DFT results

monoclinic Cd$_5$Zn$_3$Se$_8$ (cadmium zinc selenide) (Cm), neutral Cd-on-Zn antisite defect (Cd$_\text{Zn}$) (site 1 of 3), 32 atoms/cell by GW (G0W0 from PBE) => theoretical largest gap near E$_F$ 1.339 eV, theoretical electronic gap between occupied and empty levels 1.339 eV
titanium dioxide-II (Pbcn), substitutional Cu impurity at the Ti site (Cu$_\text{Ti}$), 6.25% Cu-doped by hybrid DFT (HSE06) => theoretical largest gap near E$_F$ 2.321 eV, theoretical electronic gap between occupied and empty levels 1.039 eV, net magnetic moment of the simulation cell (spin only) 1 μ_B, highest spin magnetic moment among all atomic sites 0.556 μ_B [experiment: TiO2 (Pbcn): band gap 3.18 eV (powder, nanostructure, valence-loss EELS and UV-VIS diffuse reflectance)]